Benchmark for La16Al13 (P-62m)

Volume: calculated: GGA-PBEsol 26.84 Å³/atom; r²SCAN 28.29 Å³/atom | expt.: 28.16 Å³/atom (diffraction)